Calculated properties

We ran RPA@r2SCAN on the Ag-In-Sn compound Ag₂InSn (No. 11) (remark: doubtful: it includes the strain energy of another functional's geometry) and found that its formation energy is 0.06 eV per atom.

We ran WC on the Lu-Cu compound LuCu₅ (No. 191) (remark: doubtful: it includes the strain energy of another functional's geometry) and found that its formation energy is -0.18 eV per atom. Measurements on LuCu5 (F-43m) find a formation enthalpy of -113 kJ/mol (give or take 0.02, by direct synthesis calorimetry).